ZrCuSiP (P4/nmm): theory against experiment

Lattice constant a: calculated: DFT (PBEsol) 3.563 Å; r2SCAN meta-GGA 3.578 Å | lab: 3.566 Å (powder X-ray diffraction)
Lattice constant c: calculated: r2SCAN meta-GGA 9.51 Å; DFT (PBEsol) 9.356 Å | lab: 9.446 Å